Computed values

crystal, space group, case, measured, theory, result
Sr₃CaPtO₆, R3̄c, -, -, MACE-MPA-0 (machine-learned potential), C44 51.69 GPa; polycrystalline Poisson's ratio ν (Hill average) 0.280; polycrystalline longitudinal sound velocity 5.240 km/s; shear sound speed (polycrystalline) 2.896 km/s; Debye temperature ΘD from the average sound velocity 391.9 K
TaMoW₂, F4̄3m, -, -, rev-vdW-DF2, C44 109.6 GPa; polycrystalline Poisson's ratio ν (Hill average) 0.304; polycrystalline longitudinal sound velocity 5.165 km/s; shear sound speed (polycrystalline) 2.743 km/s; Debye temperature ΘD from the average sound velocity 360.5 K
AuVO₂, R3̄m, -, -, PET-OMAD-S (machine-learned potential), C44 0.73 GPa; polycrystalline Poisson's ratio ν (Hill average) 0.319
W, -, -, "C44 151 GPa (bcc, single crystal, 298 K), Poisson's ratio 0.28 (bulk), longitudinal speed of sound 5220 m/s (298 K, annealed), transverse speed of sound 2870 m/s, or 2.87 km/s (bcc), Debye temperature 310 K (3-layer polytype, calorimetric, Debye curve fitted where Cm = half of 3R)", r2SCAN, C44 146.5 GPa; polycrystalline Poisson's ratio ν (Hill average) 0.292; polycrystalline longitudinal sound velocity 5.288 km/s; shear sound speed (polycrystalline) 2.866 km/s; Debye temperature ΘD from the average sound velocity 380.0 K
WTa₂N₃, P6̄m2, -, -, PET-OMat-S (machine-learned potential), C44 162.5 GPa
cubic CsSnCl₃, Pm3̄m, -, -, PBEsol, C44 5.34 GPa; polycrystalline Poisson's ratio ν (Hill average) 0.323; polycrystalline longitudinal sound velocity 3.372 km/s; shear sound speed (polycrystalline) 1.723 km/s; Debye temperature ΘD from the average sound velocity 178.0 K
Au₅Sb, R32, -, -, MACE-MPA-0 (machine-learned potential), C44 10.71 GPa
ilmenite-type MgTiO₃, -, lattice parameters set to MgGeO₃ values, "unstrained MgTiO3 (R-3): Debye temperature 687 K (from elastic constants, from the density and sound velocities measured by Liebermann); unstrained MgTiO3 (ilmenite structure, R-3): longitudinal speed of sound 8.38 km/s (polycrystal), transverse speed of sound 4.49 km/s (polycrystal)", PET-MAD-S 1.6 (machine-learned potential), C44 100.5 GPa; polycrystalline Poisson's ratio ν (Hill average) 0.298; polycrystalline longitudinal sound velocity 9.259 km/s; shear sound speed (polycrystalline) 4.966 km/s; Debye temperature ΘD from the average sound velocity 773.9 K
Co3Pd, P-3m1, -, -, MEAM (force field), C44 75.88 GPa
FeCo₂Ni, P4/mmm, -, -, PET-OMat-S (machine-learned potential), C44 132.3 GPa
GaAl₂Sb₂As, P3m1, -, -, PET-OMat-S (machine-learned potential), C44 26.75 GPa
ZrN, P63/mmc, -, -, PBE, C44 113.0 GPa
ordered In₀.₅Al₀.₅Sb, P3m1, -, -, PET-OMat-S (machine-learned potential), C44 18.59 GPa; polycrystalline Poisson's ratio ν (Hill average) 0.280; Vickers hardness HV from an empirical formula 3.312 GPa; polycrystalline longitudinal sound velocity 3.865 km/s; shear sound speed (polycrystalline) 2.136 km/s; Debye temperature ΘD from the average sound velocity 220.3 K
tetragonal rutile SnO₂, -, -, "C44 103.1 GPa (cassiterite (rutile structure), 298 K), Poisson's ratio 0.29 (single crystal, Voigt-Reuss-Hill average of ultrasonic elastic constants), longitudinal speed of sound 7.02 km/s (rutile), transverse speed of sound 3.4 km/s (cassiterite), Debye temperature 554.8 K (rutile, 298 K, from elastic constants, Hill average of measured single-crystal constants)", SevenNet-0 (machine-learned potential), C44 74.27 GPa; polycrystalline Poisson's ratio ν (Hill average) 0.300; polycrystalline longitudinal sound velocity 6.397 km/s; shear sound speed (polycrystalline) 3.418 km/s; Debye temperature ΘD from the average sound velocity 488.5 K
TaSiC₂, P3m1, -, -, PET-OMAD-S (machine-learned potential), C44 53.21 GPa; polycrystalline Poisson's ratio ν (Hill average) 0.314; polycrystalline longitudinal sound velocity 6.431 km/s; shear sound speed (polycrystalline) 3.348 km/s; Debye temperature ΘD from the average sound velocity 484.8 K
ordered Hf₀.₅Zr₀.₅N, P6̄m2, -, -, PET-OMat-S (machine-learned potential), C44 113.8 GPa; polycrystalline Poisson's ratio ν (Hill average) 0.252; polycrystalline longitudinal sound velocity 6.406 km/s; shear sound speed (polycrystalline) 3.686 km/s; Debye temperature ΘD from the average sound velocity 533.3 K
Cd₂AsI, R3̄m, -, -, PET-MAD-S 1.6 (machine-learned potential), C44 11.71 GPa; polycrystalline Poisson's ratio ν (Hill average) 0.347; polycrystalline longitudinal sound velocity 3.117 km/s; shear sound speed (polycrystalline) 1.509 km/s; Debye temperature ΘD from the average sound velocity 168.5 K
La2LuAlO6, R-3, -, -, SevenNet-0+D3(BJ) (machine-learned potential), C44 46.80 GPa
SrPBr, I4mm, -, -, MACE-MPA-0 (machine-learned potential), C44 3.47 GPa; polycrystalline Poisson's ratio ν (Hill average) 0.225
B2 RuGa, Pm3̄m, -, -, PBEsol, C44 124.7 GPa; free-carrier plasma energy averaged over all directions 7.542 eV; orientationally averaged ρλ figure of merit 5.688 10⁻¹⁶ Ω m²; polycrystalline Poisson's ratio ν (Hill average) 0.304; polycrystalline longitudinal sound velocity 5.870 km/s; shear sound speed (polycrystalline) 3.117 km/s
Cd₅Be₂S₇, R3m, -, -, PET-OMat-S (machine-learned potential), C44 18.71 GPa; polycrystalline Poisson's ratio ν (Hill average) 0.364; polycrystalline longitudinal sound velocity 4.382 km/s; shear sound speed (polycrystalline) 2.028 km/s; Debye temperature ΘD from the average sound velocity 240.3 K
PbCaSn₂O₆, P4/mmm, -, -, SevenNet-l3i5 (machine-learned potential), C44 64.98 GPa; polycrystalline Poisson's ratio ν (Hill average) 0.273; polycrystalline longitudinal sound velocity 5.958 km/s; shear sound speed (polycrystalline) 3.328 km/s; Debye temperature ΘD from the average sound velocity 460.5 K
In₂GaAs₃, P3m1, lattice parameters set to In₂GaP₃ values, -, MACE-MPA-0 (machine-learned potential), C44 17.58 GPa; polycrystalline Poisson's ratio ν (Hill average) 0.385; polycrystalline longitudinal sound velocity 4.437 km/s; shear sound speed (polycrystalline) 1.918 km/s; Debye temperature ΘD from the average sound velocity 221.2 K
ZnSiN₂, R3̄m, -, -, PET-OMAD-S+D3(BJ) (machine-learned potential), C44 50.29 GPa; polycrystalline Poisson's ratio ν (Hill average) 0.308; polycrystalline longitudinal sound velocity 8.339 km/s; shear sound speed (polycrystalline) 4.393 km/s; Debye temperature ΘD from the average sound velocity 721.2 K